formula & symmetry & system & theory & remark & result & observed \\
\hline
wolframite-type ScNbO4 & P2/c & Ga substituting for Nb, 1 in 4 & DD-r2SCANH & - & computed largest eigenvalue gap in the neighborhood of the Fermi level 2.520 eV; computed HOMO-LUMO gap 2.451 eV; net spin magnetisation per cell 2 Bohr magnetons; largest local spin magnetic moment μ$_{spin}$ 0.736 Bohr magnetons & undoped ScNbO4 (monoclinic wolframite-type, P2/c): band gap 4.8 eV (powder, UV-vis diffuse reflectance) \\
In$_2$Ge & Fm-3m & - & r²SCAN & - & formation energy from the elements 0.12 eV per atom & - \\
gamma-MoCuO$_4$ & - & - & r2SCAN+rVV10 & doubtful: it includes the strain energy of another functional's geometry & formation energy from the elements -1.65 eV per atom & - \\
SrCa2ZnN & P4/mmm & - & r²SCAN & - & unit-cell parameter a 4.873 Å; lattice constant c 5.244 Å & - \\
GaInNAs & R3m & - & r²SCAN & - & average volume per atom 19.1 Å³/atom & - \\
MnSb2Te4 & P-1 & - & HSE & not the ground state & computed largest eigenvalue gap in the neighborhood of the Fermi level 0.753 eV; computed HOMO-LUMO gap 0.753 eV; largest local spin magnetic moment μ$_{spin}$ 4.407 Bohr magnetons & - \\
Cs2NaWF6 & Fm-3m & Ba substituting for Cs, 1 in 6 & r2SCAN+SOC & doubtful: the average over energy may be far from the value at the Fermi level itself, and can even change the other way & average DOS within approximately ±0.4 eV of the Fermi level 0.562 states/eV per atom & - \\
PbSrTeO$_6$ & P312 & $\mathrm{Pb_{i}}$ (q = 0) defect, 27-atom supercell, referenced to the pure elements & GAM & - & ΔE$_f$ 0.65 eV & - \\
B2 RhGa & Pm-3m & (110) surface, 8.5 Å film & GAM & doubtful: it includes the strain energy of another functional's geometry & γ$_{surf}$ 1.52 J/m² & - \\
Au3Cu2In & Cmmm & - & r²SCAN & - & unit-cell parameter a 4.339 Å; lattice constant b 13.08 Å; lattice constant c 6.845 Å; volumetric mass density 14.24 g cm⁻³; mean nearest-neighbour distance 2.688 Å; shortest interatomic distance 2.637 Å & - \\
VNb$_3$Te$_8$ & R-3m & freestanding sheet, 2L & rVV10 & not the ground state & electron work function 4.78 eV & - \\
Mn$_4$WNb & F-43m & $\mathrm{W_{Mn}}$ (q = 0) defect, 24-atom supercell, referenced to the pure elements & r²SCAN & - & ΔE$_f$ 0.27 eV & - \\
ZnLa$_3$N & R-3c & (11-20) surface plane, film 14.1 angstroms in thickness & r2SCAN+D3(BJ) & - & average DOS within approximately ±0.2 eV of the Fermi level 0.729 states/eV per atom & - \\
Tl2Ga2S3Se & Pm & - & PET-OMAD-S (machine-learned potential) & - & average volume per atom 22.8 Å³/atom & - \\
ordered PbSn$_2$Se$_{2.5}$Te$_{0.5}$ & P3m1 & $\mathrm{V_{Se}}$ (q = 0) defect (site 4 of 5), 36-atom supercell, referenced to the pure elements & AM05 & doubtful: it includes the strain energy of another functional's geometry & ΔE$_f$ 2.26 eV & - \\
CdV$_2$Cl$_6$ & C2/m & $\mathrm{Nb_{V}}$ defect, 1 out of 6 & rMS-RPBEl & not the ground state & largest local spin magnetic moment μ$_{spin}$ 2.661 Bohr magnetons & - \\